DFT results

* nordenskiöldine (CaSn(BO3)2): DFT (r2SCAN) cell volume per atom 11.0 Å³/atom; vs measured: volume 10.96 Å³/atom (diffraction)
* BaAlO(BO3) [#174]: r2SCAN+rVV10 cell volume per atom 12.3 Å³/atom
* Ni3N [#221]: DFT (r2SCAN) cell volume per atom 12.1 Å³/atom
* SrZrN2 [R-3m]: DFT (r2SCAN) cell volume per atom 14.6 Å³/atom
* half-Heusler ScPdBi: DFT (r2SCAN) cell volume per atom 22.6 Å³/atom
* BaSi6ON8 [#44]: DFT (r2SCAN) cell volume per atom 11.9 Å³/atom
* Ti3NbC [#12]: DFT (r2SCAN) cell volume per atom 14.9 Å³/atom
* TiMn2 [#194]: DFT (r2SCAN) cell volume per atom 14.2 Å³/atom; vs measured: volume 13.27 Å³/atom (diffraction)
* TlBi2F7 [#14]: r2SCAN+rVV10 cell volume per atom 16.4 Å³/atom
* Cd3Te2Se [Cc]: r2SCAN+rVV10 cell volume per atom 32.4 Å³/atom
* hexagonal TiB2: DFT (r2SCAN) cell volume per atom 8.5 Å³/atom; vs measured: volume 8.55 Å³/atom (diffraction)
* W2MnB2 [P4/mbm]: r2SCAN+rVV10 cell volume per atom 10.6 Å³/atom; vs measured: volume 10.58 Å³/atom (diffraction)
* Na5IO6 [#12]: DFT (r2SCAN) cell volume per atom 12.2 Å³/atom
* Mg4ZrN4 [P-1]: DFT (r2SCAN) cell volume per atom 12.8 Å³/atom
* Ba2Ti3O8 [#15]: r2SCAN+U cell volume per atom 15.1 Å³/atom
* Hf2Fe3Si [P63/mmc]: r2SCAN+rVV10 cell volume per atom 14.0 Å³/atom
* Fe4Si [#87]: DFT (r2SCAN) cell volume per atom 11.6 Å³/atom
* Zr2PbC MAX phase: DFT (r2SCAN) cell volume per atom 18.7 Å³/atom
* Zr3GeO8 [#121]: DFT (r2SCAN) cell volume per atom 11.0 Å³/atom; vs measured: volume 10.91 Å³/atom (diffraction)
* MnCo7 [#225]: DFT (r2SCAN) cell volume per atom 11.2 Å³/atom
* YMn8Ga4 [#119]: DFT (r2SCAN) cell volume per atom 15.9 Å³/atom
* Heusler Co2FeGe [Fm-3m]: DFT-PBEsol cell volume per atom 11.3 Å³/atom
* SiTeS [#12]: r2SCAN+rVV10 cell volume per atom 29.9 Å³/atom
* triclinic hilgardite (Ca2B5O9Cl·H2O) [#1]: DFT (r2SCAN) cell volume per atom 10.3 Å³/atom; vs measured: volume 10.24 Å³/atom (297 K, diffraction)